Calculated properties

orthorhombic SnO2 in Imm2, orthorhombic was studied in an optimally tuned hybrid (PBE-based, with a spin-orbit correction), where its calculated lowest direct band gap minus fundamental band gap from the optimally tuned hybrid equals 0.00 eV.

Within LDA, Li4Fe2Ti2O9 in Cmmm (compare: mixture) is found to have a DFT-LDA bandgap E_g of 0.33 eV.

Within r2SCAN, orthorhombic TaVCr in Imma, orthorhombic is found to have a shear modulus μ of 99 GPa and an E of 260 GPa.

orthorhombic MgB2O4 in Ama2, orthorhombic was studied in PBEsol, at 300 K with vibrations, where its PBEsol volume at 300 K including vibrational effects equals 8.17 A^3/atom.

cubic Eu3AsBr3 in Pm-3m, cubic was studied in r²SCAN+rVV10, where its net magnetization equals 3.0 μB/atom.

Experimentally, Cu3AsS4 (Pmn21) has a smallest direct gap of 1.44 eV (optical and photocurrent spectra). Cu3AsS4 in Pmn21 was studied in HSE06, where its calculated E_g (direct) equals 0.93 eV.

orthorhombic Nb2V3Si3B in Cmcm, orthorhombic was studied in r2SCAN, where its volume per atom equals 13 A^3/atom.

Within r²SCAN+rVV10, monoclinic Ga3PSe3 in Pc, monoclinic is found to have a theoretical density of 4.90 g/cm3, an energy relative to competing phases of 4 meV per atom and a cohesive energy (E_coh) of 3.60 eV/atom.

monoclinic CuC2S2 in C2/m, monoclinic was studied in r²SCAN+rVV10, where its theoretical density equals 3.44 g/cm3, its energy relative to competing phases equals 171 meV per atom, its cohesive energy (E_coh) equals 5.10 eV/atom and its density of states at the Fermi level equals 0.37 per eV per atom.

cubic Sr3Mg3Sb4 in I-43d, cubic was studied in r2SCAN, where its E_form equals -0.8 eV/atom.

rhombohedral Ca2Ni3F12 in R-3, rhombohedral was studied in r²SCAN+U, where its calculated energy gap equals 1.3 eV.

Within r2SCAN, rhombohedral Na4Hg3Ge in R-3m, rhombohedral is found to have a net magnetization of 0.0 μB/atom.

Tl3CuMn2S4 in Cm was studied in r2SCAN, where its calculated energy gap equals 1.0 eV.

Experimentally, BaHgSe2 (Pmc21) has a volume of 30.76 Å³/atom (153 K, diffraction). tetragonal BaHgSe2 in I4/mcm, tetragonal was studied in r²SCAN+rVV10, where its volume per atom equals 32 A^3/atom.

Within r²SCAN+rVV10, monoclinic Tl3BiCl6 in P21/c, monoclinic is found to have a volume per atom of 31 A^3/atom.

tetragonal Mn2RhIr in I4/mmm, tetragonal was studied in PBE, where its net magnetization equals 0.0 μB/atom.